scheelite-type SrMoO₄ by a fit to the RPA's screening (on r2SCAN's bands) => range-separation parameter μ 1.39 Å⁻¹
Li2MnV(PO4)2F2 [P-1] by Boltzmann equation in the hybrid HSE06 (remark: without scattering by spins) => ratio of the largest to the smallest principal lattice thermal conductivity at 300 K calculated with the HSE06 hybrid functional 1.88, smallest principal value of the lattice thermal conductivity tensor at 300 K (HSE06) 1.90 W/m-K, mean phonon thermal conductivity at 300 K from Boltzmann transport with the HSE06 hybrid functional 2.65 W/m-K
Mo7B3 [P63mc] by DFT-r2SCAN => modulus of elasticity in shear 102 GPa, Young's modulus of elasticity 274 GPa
L10 PdZn by DFT-r2SCAN => ρ_calc 10.22 g/cm3, formation energy with respect to competing phases -69 meV per atom, E_coh 3.37 eV per atom, DOS at the Fermi level 0.20 per eV per atom
CsSO2F [Pnma] by phonons at Γ and the response to a field (r2SCAN) => ε_static as supplied to AMSET 5.5, effective polar optical phonon energy 21 meV
NbTeSe [R3m] by vdW-DF3-opt2 => atomic volume 24 A^3/atom
ZrTi₂Sb [P4₂/mmc] by DFT-r2SCAN => net spin moment 0.0 μ_B/atom
cubic BP(1 1 0) surface by r2SCAN+rVV10 => IP 5.7 eV
δ-LiV2O5 [Cmcm] by HSE06+D3 => atomic volume 12 A^3/atom; vs experimental value: volume 12.53 Å³/atom (diffraction)
Li3CrO4 [Pmn21] by r2SCAN+U => heat of formation -2.2 eV per atom
Al₈GeO₁₄ [Pmc2₁] by r2SCAN with independent particles and HSE06's gap => Abbe no. 61.4, polarization-dependent absorption edge shift 0.65 eV, independent-particle electronic dielectric constant 2.62, theoretical maximum solar cell efficiency for a film 500 nm thick 0.0 %, α(589 nm) 0.00 per μm
Hf₃Co₈Cu(0001) surface [R3m] by DFT-r2SCAN => E_surf 2.3 J/m^2